1. (1 1 1)-oriented L12 AuCu3 surface (Pm-3m), 6.6 Å film: DFT-r2SCAN (remark: doubtful) density of electronic states g(E) within roughly 0.2 eV on either side of the Fermi level 0.476 states/eV per atom
2. hexagonal B2LiRh (P-6m2), carbon incorporated on the boron sublattice (C_B), 1 in 12: DFT-r2SCAN substitution energy 0.76 eV
3. 4H-tin(IV) sulfide (P6_3mc), atomically thin sheet, 4 layers: PBEsol+D3(BJ) (remark: doubtful) electron affinity (EA) 5.46 eV [measured: SnS2 (P-3m1): electron affinity = 4.16 eV (single crystal, 300 K, slight surface contamination, possible band bending, XPS and IPES)]
4. tuite (Ca3O8P2): DFT-PBEsol V/N 11.3 Å³ per atom [measured: volume = 11.42 Å³/atom (diffraction)]
5. LiFe2ZnAs2 (Pmma), (110) surface, 3.8 Å film: rVV10 (remark: doubtful) density of electronic states g(E) within roughly 0.2 eV on either side of the Fermi level 1.057 states/eV per atom
6. rhombohedral PtTe (R-3m), neutral platinum interstitial (Pt_i), 28-atom cell: DFT-PBEsol maximum displacement of a host atom from its unrelaxed position 0.119 Å
7. (1 1 0)-oriented orthorhombic AgCu2Pt surface (Pmm2), 4.4 Å film: DFT-r2SCAN surface energy σ 1.35 J m⁻²
8. MnAl (P4/mmm), (110) surface, 7.7 Å film: DFT-PBEsol density of electronic states g(E) within roughly 0.2 eV on either side of the Fermi level 0.743 states/eV per atom, spin polarization around the Fermi energy 5.08 %, highest spin moment of any atom 2.627 μ_B
9. rhombohedral Au7Cs4Sn2 (R-3m), aluminum incorporated on the tin sublattice (Al_Sn), 1 in 4: DFT-r2SCAN unit-cell edge length a 6.886 Å, c-axis lattice parameter 29.52 Å, mean distance between the dopant and its 4 nearest neighbours 2.604 Å, relative variation of the volume per atom -1.839 %
10. (1 1 0)-oriented tetragonal AlN2Sc surface (P4/mmm), 12.8 Å film: DFT-r2SCAN computed direct band gap 1.593 eV
11. (11-20)-oriented hexagonal molybdenum monophosphide surface, 6.5 Å film: DFT-PBE surface energy σ 2.31 J m⁻²
12. (0 1 0)-oriented monoclinic HfO6SnZn2 surface (P2_1/c), 5.4 Å film: MACE-MPA-0 (machine-learned potential) surface energy σ 0.97 J m⁻²
13. scheelite-type lead(II) molybdate: WC (remark: doubtful: it includes the strain energy of another functional's geometry) E_f -1.84 eV atom⁻¹ [measured: formation enthalpy = -1052.3 kJ/mol (wulfenite, 298 K)]
14. (0 0 1)-oriented orthorhombic CMoW surface (P2_12_12), 18.1 Å film: DFT-r2SCAN computed band gap 0.00 eV
15. orthorhombic NTiZr (Cmmm): PET-OMAD-S (machine-learned potential) E_f -1.45 eV atom⁻¹
16. Al2O3 (R3m), neutral Al vacancy (5-fold site), 35-atom cell: DFT-r2SCAN mean outward NN displacement Δr around the defect 0.056 Å, maximum displacement of a host atom from its unrelaxed position 0.263 Å